DFT results

Compound; Symmetry; Case; observed; Functional; Remark; Result
L21 MgNi2Sn; -; (110) face, 10.8 Å thick layer; -; PBE+rVV10L; -; average DOS within approximately ±0.2 eV of the Fermi level 0.553 states/eV per atom
GaGe2SbSe4Te; P3m1; -; -; rVV10; -; "volumetric mass density 5.562 g cm⁻³; average distance from each atom to its closest neighbor 2.822 Å; unit-cell edge length a 4.075 Å; unit-cell parameter c 16.20 Å; average distance d_avg from Te to the 3 nearest atoms 2.738 Å; average distance d_avg from Se to the 3 nearest atoms 2.849 Å"
ordered Sc0.5In0.5N; P4/mmm; O substitutional on N (O_N) (next to 2 In and 4 Sc), 1 in every 16 substituted; -; DFT-LDA; doubtful; "total spin magnetic moment of the cell 0.000 μ_B; max. atomic spin moment ms 0.000 μ_B"
ThZn4; I4/mmm; neutral C interstitial, under -1.5% of biaxial strain in the (001) plane, 25-atom cell, Th-rich; -; MACE-MPA-0 (machine-learned potential); -; E_f 1.42 eV
I2K4O; I4/mmm; (100) face, 8.0 Å thick layer; -; PBE+D3(BJ); -; IP 2.56 eV
PtSi2Zr; Pmn21; (100) face, 6.1 Å thick layer; -; DFT (PBEsol); -; work function 4.34 eV
ordered Ge0.875Sn0.125; Pmn21; neutral Ge monovacancy (V_Ge) (site 6 of 7), Ge-rich case, periodic cell with 32 atoms; -; DFT-LDA; doubtful: it includes the strain energy of another functional's geometry; E_f 2.29 eV
4H-GeC; P63mc; under -2% of biaxial strain in the (0001) plane; -; DFT (PBEsol); -; "unit-cell edge length a 3.157 Å; unit-cell parameter c 10.66 Å"
GeSiO4; P21/c; (001) surface, 9.4 Å film; -; HSE06@PBE; -; electron affinity χ 4.04 eV
FeSb2; Pnnm; (001) face, 7.8 Å thick layer; -; DFT (PBE); doubtful; work function 4.29 eV
GaAlPAs; R3m; Ge substituting for Al, 1 in 7; -; DFT-LDA; doubtful: it includes the strain energy of another functional's geometry; substitutional energy 1.82 eV
β-MoSi2; -; (0001) face, 8.8 Å thick layer; -; DFT (PBEsol); -; specific surface energy 2.31 J m⁻²
diamond cubic Si; Fd-3m; neutral Si vacancy, 32-atom cell, from the pure elements; Si (Fd-3m): vacancy formation energy = 3.6 eV (error 0.5 eV); SevenNet-l3i5 (machine-learned potential); -; E_f 2.21 eV
beta-AgMgSb; -; Bi substitutional on Sb (Bi_Sb), 1 in every 8 substituted; -; DFT (PBE); -; substitutional energy 0.15 eV
brookite TiO2; Pbca; (010) surface, 13.8 Å film; bulk TiO2 (brookite, Pbca): band gap = 3.0 eV; HSE06 hybrid DFT; -; calculated minimum direct band gap 3.800 eV
B2 TiRu; Pm-3m; (110) surface, 8.6 Å film; -; DFT-LDA; doubtful: it includes the strain energy of another functional's geometry; specific surface energy 3.02 J m⁻²
δ′-NNb; P63/mmc; Cl substitutional on N (Cl_N), 1 in every 18 substituted; -; DFT (PBEsol); -; substitutional energy 5.59 eV
As4MoNb; P1; -; -; r2SCAN meta-GGA; -; "unit-cell edge length a 3.375 Å; unit-cell edge length b 4.908 Å; unit-cell parameter c 7.045 Å; volumetric mass density 7.679 g cm⁻³; average distance from each atom to its closest neighbor 2.588 Å; average distance d_avg from Nb to the 11 nearest atoms 2.846 Å"
TaC; Immm; -; TaC (Fm-3m): volume = 11.04 Å³/atom (diffraction); MACE-MPA-0 (machine-learned potential); -; V/N 11.2 Å³ per atom
hcp Ag; P63/mmc; (0001) face, 12.0 Å thick layer; -; DFT (PBE); -; average DOS within approximately ±0.2 eV of the Fermi level 0.294 states/eV per atom
ordered In0.5Ga0.5Te; P63mc; -; -; r2SCAN+D3(BJ); -; "unit-cell edge length a 4.184 Å; unit-cell parameter c 17.50 Å; volumetric mass density 5.503 g cm⁻³; average distance from each atom to its closest neighbor 2.683 Å; average layer-to-layer distance 8.753 Å"
HfO4Si; P21/c; (001) face, 7.5 Å thick layer; -; SevenNet-l3i5 (machine-learned potential); -; specific surface energy 1.11 J m⁻²
ordered WSe1.5S0.5; Cm; ultrathin sheet, 1L; -; DFT-LDA; doubtful: it includes the strain energy of another functional's geometry; formation energy per atom -0.66 eV atom⁻¹
brucite (H2MgO2); -; ultrathin sheet, 1L; -; optB86b-vdW; -; calculated minimum direct band gap 2.956 eV
C15 TiCo2; Fd-3m; Zr substituting for Ti, 1 in 8; -; WC; -; average DOS within approximately ±0.4 eV of the Fermi level 1.357 states/eV per atom
BrCl5CsRbSn; Imm2; -; -; DFT-LDA; -; "direction-averaged hole mass mh (harmonic mean) 1.040 m₀; largest normal-mode wavenumber at the simulation cell's Brillouin-zone center 292.4 cm^-1; ΔH_mix relative to CsRbSnBr6 (F-43m) and CsRbSnCl6 (F-43m) 4.071 meV/atom"
CuO2Sn; P4mm; -; -; PBE+D3(BJ); -; V/N 15.1 Å³ per atom
α-berlinite (AlO4P); -; -; AlO4P (phase not stated): optical gap = 8.1 eV; HSE06@PBE; -; calculated bandgap energy 7.46 eV
CdMn3Te4; P-3m1; -; -; PET-OMat-S (machine-learned potential); not the ground state; V/N 24.8 Å³ per atom
Ca2NCl; R-3m; (11-20) surface, 10.9 Å film; -; DFT (PBEsol); -; "average distance from each atom to its closest neighbor 2.426 Å; film thickness (nucleus to nucleus) 9.322 Å; smallest interatomic separation 2.219 Å"
ordered Ge0.75Sn0.25; P3m1; As substitutional on Ge (As_Ge) (next to 1 Ge and 3 Sn), 1 in every 27 substituted; -; DFT (PBEsol); -; substitutional energy 0.03 eV
C5PbSi4; R3m; -; -; DFT (PBEsol); -; calculated bandgap energy 0.00 eV